formula  symmetry  system  functional  remark  result  observed
C15 ZrMo2  -  Ti replacing Zr (TiZr), 1 in every 8 substituted  DFT-PBE  -  density of states within about 0.4 eV of the Fermi level 0.648 states/eV per atom  -
Ga1 Mg14 Mo1  Amm2  neutral vacancy on the Mg sublattice (VMg) (site 4 of 7), 32-site supercell, all Δμ = 0 relative to the elemental phases  AM05  doubtful: it includes the strain energy of another functional's geometry  formation energy 0.9 eV  -
Co1 Fe3 Ni1 Pd1  Amm2  -  DFT-PBE  -  lattice constant a 3.602 Å; lattice constant b 3.722 Å; lattice constant c 10.93 Å; density 8.876 g/cm³; mean distance to the nearest neighbour 2.519 Å; shortest distance between two atoms 2.476 Å  -
As1 P1 Si1 Zn1(010) slab  Cc  3.9 Å thin film  AM05  doubtful: it includes the strain energy of another functional's geometry  surface energy 0.7 J/m²  -
C1b MnPtSn  -  -  DFT-PBEsol  -  density of states within about 0.4 eV of the Fermi level 0.569 states/eV per atom; spin polarisation near the Fermi level -12.21 %; largest spin moment on one atom 3.611 μB  ordered moment = 3.52 μB (cubic half-Heusler, for Mn, 2 K, powder neutron diffraction)
geversite (PtSb2)  -  (001) slab, 13.1 Å thin film  DFT-PBE  -  ionization energy 4.6 eV  -
Fe1 Ni3  -  (111) film, around 10 Å in thickness  DFT-PBEsol  -  density of states within about 0.2 eV of the Fermi level 0.842 states/eV per atom; spin polarisation near the Fermi level -66.45 %; largest spin moment on one atom 2.994 μB  -
AgCuAl2  P-6m2  (11-20) surface, 5.7 Å film  SevenNet-0 (machine-learned potential)  -  surface energy 0.9 J/m²  -
ordered Al0.5In0.5  P4/mmm  -  DFT-PBEsol  doubtful: it includes the strain energy of another functional's geometry  energy of mixing from Al and In in the Fm-3m structure 157.4 meV/atom  -
ordered NiGe0.5Si0.5(010) slab  Pmc21  11.2 Å thin film  PET-OMat-S (machine-learned potential)  -  surface energy 1.8 J/m²  -
O12 Si3 Sn2 Ti1  P2  -  rigid-ion Morse (force field)  -  bulk modulus 13 GPa  -
zinc blende ScN  -  Pb replacing Sc (PbSc), 1 in every 16 substituted  mBJ  -  net spin moment of the cell 1 μB; largest spin moment on one atom 0.171 μB  -
La1 Lu1 O6 Y2  Cm  -  TPSS  doubtful: it includes the strain energy of another functional's geometry  energy of mixing from LaYO3 and LuYO3 in the C2/m structure 8.428 meV/atom  -
F6 K2 Zr1  C2/c  -  DFT-r2SCAN  doubtful: it includes the strain energy of another functional's geometry  formation energy -3.7 eV per atom  -
C4 Si3 Ta1  P3m1  vanadium replacing Ta, 1 in every 4 substituted  DFT-PBE  -  substitution energy -0.3 eV  -
ordered Ge0.5Si0.5C  P3m1  neutral vacancy on the C sublattice (VC) (next to 4 Ge), simulation box of 32 atoms  DFT-PBEsol  doubtful  net spin moment of the cell 0.438 μB; largest spin moment on one atom 0.066 μB  -
V2AlC MAX phase(11-20) slab  -  5.8 Å thin film  SCAN  -  work function 4.0 eV  -
Bi1 Ge1 Sb1 Te4  R3m  -  optB86b-vdW  doubtful: it includes the strain energy of another functional's geometry  formation energy -0.1 eV per atom  -
ThAg2  P6/mmm  (11-20) surface, 4.8 Å film  DFT-PBEsol  -  work function 4.0 eV  -
rock salt PbS  -  Te replacing S (TeS), 1 in every 16 substituted  DFT-PBE  -  lattice constant a 6.052 Å; mean distance from the doped site to its 6 nearest neighbours 3.143 Å; change in volume per atom 1.947 %  -
Pb1 Se5 Sn4(110) slab  I4/mmm  6.0 Å thin film  DFT-PBEsol  doubtful  surface energy 0.2 J/m²  -
Br2 Pb1  -  sheet  WC  -  ionization energy 7.0 eV  -
ordered Ga0.5Al0.5N  Pmc21  -  B3LYP  -  computed widest gap near the Fermi level 4.876 eV; computed gap between filled and empty levels 4.876 eV  -
hcp Co(10-10) slab  P63/mmc  6.4 Å thin film  RPBE  -  magnetic moment 1.7 μB per atom  -